DFT results

compound, symmetry, case, functional, volume [Å³/atom], experiment
MgTl2SeSTe2, P1, -, MACE-MPA-0 (machine-learned potential), 33.7, -
rhombohedral C3S, -, -1.2% (10-10) biaxial strain, PET-OMAD-S+D3(BJ) (machine-learned potential), 13.0, unstrained Ca3SiO5 (R3m): volume = 13.10 Å³/atom (diffraction)
α-PbO2-type tin(IV) oxide, "Pbcn, no. 60", -, DFT-HSE06, 11.8, SnO2 (P42/mnm): volume = 11.91 Å³/atom (diffraction)
CBiO3, "R-3m, no. 166", -, rVV10, 13.9, -